lead-tin yellow type I (Pb2SnO4) in No. 135 was studied in HSE06, where its calculated electronic band gap equals 3.23 eV.

Within HSE06, Ba3Sr4O7 in Immm is found to have a calculated electronic band gap of 3.84 eV.

La4O4Se3 in No. 38 was studied in HSE06, where its calculated electronic band gap equals 2.40 eV. In the lab, it shows a band gap of 1.89 eV (diffuse reflectance).

Sc2MnNi3 in No. 166 was studied in r2SCAN, where its calculated electronic band gap equals 0.00 eV.

Within HSE06, ZnBeO2 in No. 122 is found to have a calculated electronic band gap of 4.62 eV.

Within HSE06, ZrGeO4 (zirconium orthogermanate) in No. 216 is found to have a calculated electronic band gap of 6.32 eV.

CdZn2O3 in No. 36 was studied in DD-r2SCANH with spin-orbit coupling, where its calculated electronic band gap equals 2.31 eV.

Within HSE06, CdInAlS4 in No. 82 is found to have a calculated electronic band gap of 3.17 eV. In the lab, CdInAlS4 (hexagonal) shows a band gap of 3.2 eV.

Ag18Bi5RhSe18 in P1 was studied in r2SCAN+rVV10, where its calculated electronic band gap equals 0.00 eV.

Within HSE06 with spin-orbit coupling, tsumoite (bismuth monotelluride) is found to have a calculated electronic band gap of 0.00 eV.

Within r2SCAN, Bi8NiAl7(BO3)16 in No. 5 is found to have a calculated electronic band gap of 1.75 eV.

Within r2SCAN, K2NiF4-type K2MgF4 is found to have a calculated electronic band gap of 7.50 eV.